Simulation summary

Calculations on Ge2Sb2Se2Te3 in Cm with MACE-MPA-0 (machine-learned potential) (remark: without LO-TO splitting) yield a top optical phonon of 179 cm⁻¹.
Calculations on As2Bi2GaIn3 in R3m with PET-OMAD-S (machine-learned potential) (remark: without LO-TO splitting) yield a top optical phonon of 206 cm⁻¹.
Calculations on O2Ti in P3_221 ((0001) plane strained biaxially by +1.6%) with Buckingham (force field) (remark: without LO-TO splitting) yield a top optical phonon of 912 cm⁻¹. When unstrained O2Ti (rutile, P42/mnm) is measured, the highest zone-centre phonon is 826 cm⁻¹ (B2g, highest Raman-active mode).
Calculations on GeO8SiSn2 in P-4m2 with rigid-ion Morse (force field) (remark: without LO-TO splitting) yield a top optical phonon of 1023 cm⁻¹.
Calculations on Ta3NbC4 in C2/m with PET-OMat-S (machine-learned potential) (remark: without LO-TO splitting) yield a top optical phonon of 655 cm⁻¹.
With DFT (PBEsol), we obtain for KLaO6Ti2 in P4/mmm ((001) plane strained biaxially by +2.4%) (remark: without LO-TO splitting) a top optical phonon of 767 cm⁻¹.
With SevenNet-l3i5 (machine-learned potential), we obtain for rhombohedral Al4C3 in R-3m (+2.4% biaxial strain in the (11-20) plane) (remark: without LO-TO splitting) a top optical phonon of 770 cm⁻¹. In experiments on unstrained Al4C3 (R-3m), the highest zone-centre phonon is 864.4 cm⁻¹ (powder, Raman).
Calculations on cubic AlLaO3 in Pm-3m ((111) plane strained biaxially by +3%) with PET-MAD-S 1.6 (machine-learned potential) (remark: without LO-TO splitting) yield a top optical phonon of 603 cm⁻¹.
Calculations on Hg2Te3Zn in C2 with r2SCAN meta-GGA (remark: without LO-TO splitting) yield a top optical phonon of 188 cm⁻¹.
Calculations on MoO9W2 in P-3m1 with CHGNet 0.3.0 (machine-learned potential) (remark: without LO-TO splitting) yield a top optical phonon of 967 cm⁻¹.
With DFT (PBE), we obtain for h-MgO in P6_3/mmc (uniaxially strained by +2.25% along [0001]) (remark: without LO-TO splitting) a top optical phonon of 502 cm⁻¹. Experimentally, unstrained MgO (rocksalt, Fm-3m) has a highest zone-centre phonon of 396 cm⁻¹ (single crystal, 300 K, infrared spectroscopic ellipsometry).
With DFT (PBEsol), we obtain for CdHgSSe in R3m (uniaxially strained by +2.4% along [0001]) (remark: without LO-TO splitting) a top optical phonon of 249 cm⁻¹.
Calculations on CaMgTi2O6 in I-42m with MACE-MPA-0 (machine-learned potential) (remark: without LO-TO splitting) yield a top optical phonon of 835 cm⁻¹.
With MACE-MPA-0+D3(BJ) (machine-learned potential), we obtain for Pb3ZrTi2O9 in Pm (remark: without LO-TO splitting) a top optical phonon of 824 cm⁻¹.
Calculations on wurtzite BeO with DFT (PBEsol) (remark: without LO-TO splitting) yield a top optical phonon of 871 cm⁻¹. As measured, it has a highest zone-centre phonon of 1097 cm⁻¹ (bromellite, Raman).
With PET-MAD-S 1.6 (machine-learned potential), we obtain for Ba2PdH6 in Cmce (remark: without LO-TO splitting) a top optical phonon of 1788 cm⁻¹.
Calculations on KSrCO3F in P-6m2 (-0.75% uniaxial strain along [0001]) with r2SCAN meta-GGA (remark: without LO-TO splitting) yield a top optical phonon of 1441 cm⁻¹.
With revPBE, we obtain for BaTiO3 in Amm2 (-2.4% biaxial strain in the (100) plane) (remark: without LO-TO splitting) a top optical phonon of 541 cm⁻¹. Experiment gives unstrained BaTiO3 (Amm2) a highest zone-centre phonon of 532 cm⁻¹ (Raman scattering).
With MACE-MPA-0 (machine-learned potential), we obtain for AlInN2 in P3m1 (uniaxially strained by +1.5% along [0001]) (remark: without LO-TO splitting) a top optical phonon of 690 cm⁻¹.
Calculations on Co9NbTa2 in R3m with MACE-MPA-0 (machine-learned potential) (remark: without LO-TO splitting) yield a top optical phonon of 267 cm⁻¹.
Calculations on Cd2AsCl in R-3m with PET-OMAD-S (machine-learned potential) (remark: without LO-TO splitting) yield a top optical phonon of 160 cm⁻¹.
Calculations on rutile-type Br2Ca (+2% axial strain along [110] at fixed cross-section) with DFT (PBEsol) (remark: without LO-TO splitting) yield a top optical phonon of 209 cm⁻¹.
Calculations on Mg3O4Zn in R-3m (uniaxially strained by +0.5% along [11-20]) with rigid-ion Morse (force field) (remark: without LO-TO splitting) yield a top optical phonon of 715 cm⁻¹.
Calculations on delta-WN in P-6m2 with r2SCAN meta-GGA (remark: without LO-TO splitting) yield a top optical phonon of 476 cm⁻¹.
With PET-MAD-S 1.6 (machine-learned potential), we obtain for rutile-type ZrO2 in P42/mnm (+2.4% biaxial strain in the (001) plane) (remark: without LO-TO splitting) a top optical phonon of 737 cm⁻¹. Measurements on unstrained ZrO2 (monoclinic, P21/c) find a highest zone-centre phonon of 757 cm⁻¹ (highest Raman-active mode, Raman spectroscopy).
With SevenNet-0 (machine-learned potential), we obtain for AlN6Sc5 in C2/m (remark: without LO-TO splitting) a top optical phonon of 609 cm⁻¹.
With PBE+D3(BJ), we obtain for cubic Li3Bi in Fm-3m (-0.75% uniaxial strain along [111]) (remark: without LO-TO splitting) a top optical phonon of 371 cm⁻¹.
With LAK, we obtain for InSb in F-43m (keeping the GaSb lattice) (remark: without LO-TO splitting) a top optical phonon of 223 cm⁻¹. Experimentally, unstrained InSb (F-43m) has a highest zone-centre phonon of 184.8 cm⁻¹.
Calculations on Cd4S3Te in R-3m with DFT (PBEsol) (remark: without LO-TO splitting) yield a top optical phonon of 251 cm⁻¹.
Calculations on a 2D slab of SeSn (biaxially strained in plane by +4.8%) with DFT (PBE) (remark: without LO-TO splitting) yield a top optical phonon of 203 cm⁻¹.
With MACE-MPA-0 (machine-learned potential), we obtain for O4SiTi in R-3m (remark: without LO-TO splitting) a top optical phonon of 1094 cm⁻¹.
Calculations on KInSe2 in I-42d with MACE-MPA-0 (machine-learned potential) (remark: without LO-TO splitting) yield a top optical phonon of 206 cm⁻¹.